DFT results

In2Al2PBi3 (No. 25), ε_biax = +1.2% in the (010) plane | DFT-PBEsol | a-axis length: 4.525 angstrom | lattice parameter b: 8.831 angstrom | lattice constant c: 6.364 angstrom | mass density: 6.147 g/cc | average distance from each atom to its closest neighbor: 2.631 angstrom | shortest Bi nearest-neighbour distance: 2.754 angstrom
NaInTe2 (No. 140) | DFT-PBE | a-axis length: 8.402 angstrom | lattice constant c: 7.255 angstrom | mass density: 5.097 g/cc | average distance from each atom to its closest neighbor: 3.027 angstrom [measured: a = 8.33, c = 7.27 Å]
Sc2InGaAl2N6 (C2), C2 order with 57% unlike pairs | DFT-PBEsol | a-axis length: 5.337 angstrom | lattice parameter b: 9.278 angstrom | lattice constant c: 5.290 angstrom | mass density: 5.572 g/cc | average distance from each atom to its closest neighbor: 2.085 angstrom
GaBP2 (No. 160) | DFT-PBE | a-axis length: 3.545 angstrom | lattice constant c: 17.73 angstrom | mass density: 3.677 g/cc | average distance from each atom to its closest neighbor: 2.084 angstrom
TiMoAlC (No. 187), at a pressure of 8 GPa | DFT-PBEsol | a-axis length: 2.965 angstrom | lattice constant c: 13.30 angstrom | mass density: 5.996 g/cc | average distance from each atom to its closest neighbor: 2.238 angstrom | average distance from the Mo site to its 3 nearest neighbors: 2.087 angstrom
NaLiTa2O6 (R32), +1.5% uniaxial strain along [1-100] | DFT-PBE | a-axis length: 5.458 angstrom | lattice constant c: 13.69 angstrom | mass density: 6.937 g/cc | average distance from each atom to its closest neighbor: 2.038 angstrom | shortest O nearest-neighbour distance: 1.981 angstrom | longest O bond length in the first coordination shell: 2.187 angstrom
Na2Ti3CrO9 (No. 12) | PBE+U | a-axis length: 17.46 angstrom | lattice parameter b: 3.727 angstrom | lattice constant c: 12.18 angstrom | angle β between the conventional lattice vectors a and c: 107.0 deg
In3Cu5O4 (No. 5), ε_biax = +2% in the (001) plane | DFT-r2SCAN | a-axis length: 6.255 angstrom | lattice parameter b: 7.496 angstrom | lattice constant c: 8.609 angstrom | mass density: 6.019 g/cc | average distance from each atom to its closest neighbor: 1.952 angstrom | shortest O nearest-neighbour distance: 1.818 angstrom
Ba2TiSnO6 (No. 123), ε_biax = +0.75% in the (001) plane | DFT-PBE | a-axis length: 5.846 angstrom | lattice constant c: 4.104 angstrom | mass density: 6.359 g/cc | average distance from each atom to its closest neighbor: 2.203 angstrom | shortest Sn nearest-neighbour distance: 2.052 angstrom | longest Sn bond length in the first coordination shell: 2.124 angstrom
cadmium iodide, atomically thin sheet | DFT-PBEsol | a-axis length: 4.224 angstrom | average distance from each atom to its closest neighbor: 2.976 angstrom | thickness between the outermost atoms: 3.412 angstrom
Ti2TaVSi4 (No. 47) | DFT-r2SCAN | a-axis length: 3.514 angstrom | lattice parameter b: 4.393 angstrom | lattice constant c: 7.447 angstrom | mass density: 6.354 g/cc | average distance from each atom to its closest neighbor: 2.541 angstrom | shortest Ta nearest-neighbour distance: 2.604 angstrom
galena (PbS) (Fm-3m), at 2 GPa | DFT-r2SCAN | a-axis length: 5.911 angstrom | mass density: 7.695 g/cc | average distance from each atom to its closest neighbor: 2.955 angstrom | shortest Pb nearest-neighbour distance: 2.955 angstrom | longest Pb bond length in the first coordination shell: 2.955 angstrom | (V − V_0)/V_0: -3.170 % [measured: PbS (Fm-3m) at ambient pressure: a = 5.94 Å (295 K, synchrotron X-ray powder diffraction); PbS (cubic, Fm-3m) at ambient pressure: density = 7500 kg/m³, or 7.5 g/cm³ (299 K)]